Computed values

At the GGA-PBE level, half-Heusler SnAuY shows a volume of 26 Å³/atom. In experiments on SnAuY (P63mc), the volume is 22.87 Å³/atom (diffraction).
At the GGA-PBEsol level, CrWNb2N2 (space group No. 99) shows a formation energy of -0.9 eV/atom.
According to MACE-MPA-0 (machine-learned potential), ordered Ta0.5Nb0.5N (space group No. 174) has an elastic constant C44 of 94.45 GPa, a Poisson's ratio (Hill average) of 0.376, a longitudinal speed of sound in a polycrystal of 6.603 km/s, a transverse speed of sound in a polycrystal of 2.942 km/s and an elastic Debye temperature of 439.8 K.
According to DFT-LDA, H4FeNiO4 (space group No. 10) has a largest spin moment on one atom of 3.633 μB.
According to optB88-vdW, IGZO (InGaZnO4) (space group No. 160) (remark: doubtful: it includes the strain energy of another functional's geometry) has a formation energy of -1.9 eV/atom.
According to GGA-PBEsol, Ti2HfSr3O9 (space group No. 164) (+3% biaxial strain in the (0001) plane, other dimensions held) has an energy relative to the unstrained cell of 26.99 meV/atom and a mean in-plane stress, positive in tension of 11.21 GPa.
According to SevenNet-0 (machine-learned potential), Ca2F3Cl (space group No. 160) has a lowest optical phonon at the zone centre (negative if imaginary) of 93.55 cm⁻¹.
According to GGA-PBEsol, PbCs2O3 (space group No. 63) (+3% biaxial strain in the (001) plane, other dimensions held) has a mean in-plane stress, positive in tension of 2.397 GPa.
According to rSCAN, VTi2MoO8 (space group No. 35) has a net magnetic moment of 0.2 μB/atom.
At the GGA-PBEsol level, GaBP2 (space group No. 46) shows a hole mass (harmonic mean over directions) of 0.267 m_e, a shear modulus (Hill average) of 79.79 GPa and a Young's modulus (Hill average) of 193.9 GPa.
At the PET-OMat-S (machine-learned potential) level, Zr3W2Si3 (space group P63/mcm) shows a volume of 17 Å³/atom.
At the GGA-PBE level, M-YTaO4 (space group C2/c) shows a formation energy of -3.3 eV/atom. In experiments on it, the formation enthalpy is -2067 kJ/mol (powder, 298 K, oxide melt solution calorimetry).